DFT results

We ran r²SCAN+U and HSE06 on Mg$_{2}$Co$_{3}$O$_{8}$ in P6$_{3}$mc, #186 and found that its optical permittivity ε$_{opt}$ is 6.35, its ionic contribution to the dielectric constant is 5.21, its optical index n is 2.52, its refractive index anisotropy (Δn) is 0.794, its sub-bandgap reflectance is 0.186 and its electronic polarizability is 19.5 Å³ per formula unit.

We ran hybrid DFT (HSE06) on FeZr$_{3}$F$_{15}$ in R-3c, #167 and found that its optical permittivity ε$_{opt}$ is 2.62, its optical index n is 1.62, its refractive index anisotropy (Δn) is 0.001, its sub-bandgap reflectance is 0.056 and its electronic polarizability is 19.1 Å³ per formula unit.

We ran r²SCAN+U+rVV10 and HSE06 on RbVCl3 in P63/mmc and found that its optical permittivity ε$_{opt}$ is 2.93, its ionic contribution to the dielectric constant is 3.84, its optical index n is 1.71, its refractive index anisotropy (Δn) is 0.115, its sub-bandgap reflectance is 0.069 and its electronic polarizability is 11.8 Å³ per formula unit.

When double perovskite Ba2CoWO6 is calculated with hybrid DFT (HSE06), the optical permittivity ε$_{opt}$ is 4.49, the optical index n is 2.12, the refractive index anisotropy (Δn) is 0.000, the sub-bandgap reflectance is 0.129 and the electronic polarizability is 17.2 Å³ per formula unit.

We ran DFT (r2SCAN) on LiCaSb in Pnma, #62 and found that its optical permittivity ε$_{opt}$ is 9.03, its ionic contribution to the dielectric constant is 7.64, its optical index n is 3.01, its refractive index anisotropy (Δn) is 0.039, its sub-bandgap reflectance is 0.251 and its electronic polarizability is 12.8 Å³ per formula unit.

We ran PBEsol+U on Sr2Pb2EuCu3O8 in P4/mmm (remark: has imaginary modes) and found that its optical permittivity ε$_{opt}$ is 7.18, its optical index n is 2.68, its refractive index anisotropy (Δn) is 0.277, its sub-bandgap reflectance is 0.208, its electronic polarizability is 36.8 Å³ per formula unit and its max. polar LO freq. is 657 cm-1.

We ran hybrid DFT (HSE06) on BaSrZrSnO6 in F-43m and found that its optical permittivity ε$_{opt}$ is 3.94, its optical index n is 1.99, its refractive index anisotropy (Δn) is 0.000, its sub-bandgap reflectance is 0.109 and its electronic polarizability is 16.7 Å³ per formula unit.

We ran DFT (r2SCAN) on SrS$_{2}$O$_{7}$ in P-1, #2 and found that its optical permittivity ε$_{opt}$ is 2.01, its ionic contribution to the dielectric constant is 2.58, its optical index n is 1.42, its refractive index anisotropy (Δn) is 0.023, its sub-bandgap reflectance is 0.030 and its electronic polarizability is 11.4 Å³ per formula unit.

In the lab, NaMgCl3 (phase not stated) shows a refractive index of 1.604 (at 589 nm, middle principal value). When NaMgCl$_{3}$ in R-3, #148 is calculated with hybrid DFT (HSE06), the optical permittivity ε$_{opt}$ is 2.57, the optical index n is 1.60, the refractive index anisotropy (Δn) is 0.016, the sub-bandgap reflectance is 0.054 and the electronic polarizability is 9.34 Å³ per formula unit.

We ran hybrid DFT (HSE06) on K$_{4}$P$_{2}$S$_{6}$·4H$_{2}$O in P2$_{1}$/c, #14 and found that its optical permittivity ε$_{opt}$ is 3.12, its optical index n is 1.77, its refractive index anisotropy (Δn) is 0.027, its sub-bandgap reflectance is 0.077 and its electronic polarizability is 40.1 Å³ per formula unit.

We ran hybrid DFT (HSE06) on AgBS$_{2}$ in R3c, #161 and found that its optical permittivity ε$_{opt}$ is 4.68, its optical index n is 2.16, its refractive index anisotropy (Δn) is 0.346, its sub-bandgap reflectance is 0.135 and its electronic polarizability is 11.2 Å³ per formula unit.

We ran hybrid DFT (HSE06) on SrNiP$_{2}$O$_{7}$ in P2$_{1}$/c, #14 and found that its optical permittivity ε$_{opt}$ is 2.74, its optical index n is 1.66, its refractive index anisotropy (Δn) is 0.021, its sub-bandgap reflectance is 0.061 and its electronic polarizability is 12.1 Å³ per formula unit.

When Na$_{2}$CdCl$_{4}$ in Pbam, #55 is calculated with hybrid DFT (HSE06), the optical permittivity ε$_{opt}$ is 2.75, the optical index n is 1.66, the refractive index anisotropy (Δn) is 0.040, the sub-bandgap reflectance is 0.061 and the electronic polarizability is 14.5 Å³ per formula unit.

We ran hybrid DFT (HSE06) on Ba$_{2}$MgF$_{6}$ in I4/mmm, #139 and found that its optical permittivity ε$_{opt}$ is 2.34, its optical index n is 1.53, its refractive index anisotropy (Δn) is 0.010, its sub-bandgap reflectance is 0.044 and its electronic polarizability is 9.80 Å³ per formula unit.

We ran hybrid DFT (HSE06) on CaMg$_{5}$Sb$_{4}$ in P-3m1, #164 and found that its optical permittivity ε$_{opt}$ is 10.1, its optical index n is 3.18, its refractive index anisotropy (Δn) is 0.101, its sub-bandgap reflectance is 0.272 and its electronic polarizability is 48.5 Å³ per formula unit.

In experiments on Gd2GeO5 (P21/c), the refractive index is 1.941. When Gd2GeO5 in P21/c is calculated with hybrid DFT (HSE06), the optical permittivity ε$_{opt}$ is 3.63, the optical index n is 1.91, the refractive index anisotropy (Δn) is 0.031, the sub-bandgap reflectance is 0.097 and the electronic polarizability is 12.2 Å³ per formula unit.

Experimentally, YOF (orthorhombic) has a refractive index of 1.76 (at 589 nm). We ran DFT (r2SCAN) on YOF in Pnma, #62 and found that its optical permittivity ε$_{opt}$ is 3.15, its ionic contribution to the dielectric constant is 8.28, its optical index n is 1.77, its refractive index anisotropy (Δn) is 0.134, its sub-bandgap reflectance is 0.078 and its electronic polarizability is 4.10 Å³ per formula unit.

We ran hybrid DFT (HSE06) on Ba$_{5}$Si$_{2}$N$_{6}$ in P2$_{1}$2$_{1}$2$_{1}$, #19 and found that its optical permittivity ε$_{opt}$ is 5.45, its optical index n is 2.34, its refractive index anisotropy (Δn) is 0.100, its sub-bandgap reflectance is 0.160 and its electronic polarizability is 35.0 Å³ per formula unit.

We ran hybrid DFT (HSE06) on EuVO4 in I41/a and found that its optical permittivity ε$_{opt}$ is 4.50, its optical index n is 2.12, its refractive index anisotropy (Δn) is 0.070, its sub-bandgap reflectance is 0.129 and its electronic polarizability is 9.50 Å³ per formula unit.

When Co2(SeO3)F2 in Pnma is calculated with r²SCAN+U and HSE06, the optical permittivity ε$_{opt}$ is 3.17, the ionic contribution to the dielectric constant is 3.86, the optical index n is 1.78, the refractive index anisotropy (Δn) is 0.128, the sub-bandgap reflectance is 0.079 and the electronic polarizability is 9.77 Å³ per formula unit.

We ran hybrid DFT (HSE06) on Ag$_{2}$TiF$_{6}$ in P-31m, #162 and found that its optical permittivity ε$_{opt}$ is 2.73, its optical index n is 1.65, its refractive index anisotropy (Δn) is 0.003, its sub-bandgap reflectance is 0.061 and its electronic polarizability is 11.4 Å³ per formula unit.

When Mg$_{2}$InMoO$_{6}$ in P1, #1 is calculated with r²SCAN+U and HSE06, the optical permittivity ε$_{opt}$ is 4.38, the ionic contribution to the dielectric constant is 12.4, the optical index n is 2.09, the refractive index anisotropy (Δn) is 0.037, the sub-bandgap reflectance is 0.125 and the electronic polarizability is 14.1 Å³ per formula unit.

When CaLaO(BO$_{3}$) in Pnma, #62 is calculated with DFT (r2SCAN), the optical permittivity ε$_{opt}$ is 3.19, the ionic contribution to the dielectric constant is 8.93, the optical index n is 1.79, the refractive index anisotropy (Δn) is 0.027, the sub-bandgap reflectance is 0.080 and the electronic polarizability is 10.2 Å³ per formula unit.

As measured, PbZr0.4Ti0.6O3 (alloy, P4mm) has a refractive index of 2.5 (film, at 800 nm, ellipsometry). We ran hybrid DFT (HSE06) on Pb5Zr2Ti3O15 in Pmm2 and found that its optical permittivity ε$_{opt}$ is 5.42, its optical index n is 2.33, its refractive index anisotropy (Δn) is 0.050, its sub-bandgap reflectance is 0.159 and its electronic polarizability is 48.8 Å³ per formula unit.

When BaAg$_{2}$SiSe$_{3}$S in Cm, #8 is calculated with hybrid DFT (HSE06), the optical permittivity ε$_{opt}$ is 6.04, the optical index n is 2.46, the refractive index anisotropy (Δn) is 0.208, the sub-bandgap reflectance is 0.178 and the electronic polarizability is 29.9 Å³ per formula unit.

When Sr$_{3}$YCr$_{2}$O$_{8}$ in P1, #1 is calculated with hybrid DFT (HSE06), the optical permittivity ε$_{opt}$ is 4.56, the optical index n is 2.13, the refractive index anisotropy (Δn) is 0.170, the sub-bandgap reflectance is 0.131 and the electronic polarizability is 23.3 Å³ per formula unit.

We ran r²SCAN and PBEsol+U on Y$_{6}$MnSi$_{2}$S$_{14}$ in P3, #143 and found that its optical permittivity ε$_{opt}$ is 7.50, its ionic contribution to the dielectric constant is 9.87, its optical index n is 2.74, its refractive index anisotropy (Δn) is 0.006, its sub-bandgap reflectance is 0.216 and its electronic polarizability is 78.1 Å³ per formula unit.

As measured, Cs2PuCl6 (P-3m1) has a refractive index of 1.699 (at 589 nm, least principal value). When Cs2PuCl6 in P-3m1 is calculated with r²SCAN+rVV10 and HSE06, the optical permittivity ε$_{opt}$ is 2.95, the ionic contribution to the dielectric constant is 3.11, the optical index n is 1.72, the refractive index anisotropy (Δn) is 0.044, the sub-bandgap reflectance is 0.070 and the electronic polarizability is 26.6 Å³ per formula unit.

When Ag$_{2}$FeF$_{5}$ in Immm, #71 is calculated with r²SCAN+U and HSE06, the optical permittivity ε$_{opt}$ is 2.82, the ionic contribution to the dielectric constant is 5.58, the optical index n is 1.68, the refractive index anisotropy (Δn) is 0.026, the sub-bandgap reflectance is 0.064 and the electronic polarizability is 9.92 Å³ per formula unit.

We ran DFT (r2SCAN) on double perovskite Sr$_{2}$DySbO$_{6}$ and found that its optical permittivity ε$_{opt}$ is 3.72, its ionic contribution to the dielectric constant is 13.0, its optical index n is 1.93, its refractive index anisotropy (Δn) is 0.009, its sub-bandgap reflectance is 0.101 and its electronic polarizability is 16.0 Å³ per formula unit.

When Cs$_{2}$NaVF$_{6}$ in C2/m, #12 is calculated with r²SCAN+U and HSE06, the optical permittivity ε$_{opt}$ is 2.24, the ionic contribution to the dielectric constant is 4.16, the optical index n is 1.50, the refractive index anisotropy (Δn) is 0.006, the sub-bandgap reflectance is 0.039 and the electronic polarizability is 12.0 Å³ per formula unit.

When SrYAgTeSe2 in Cmcm is calculated with r²SCAN and r²SCAN+rVV10, the optical permittivity ε$_{opt}$ is 6.79, the ionic contribution to the dielectric constant is 8.91, the optical index n is 2.61, the refractive index anisotropy (Δn) is 0.187, the sub-bandgap reflectance is 0.198 and the electronic polarizability is 26.2 Å³ per formula unit.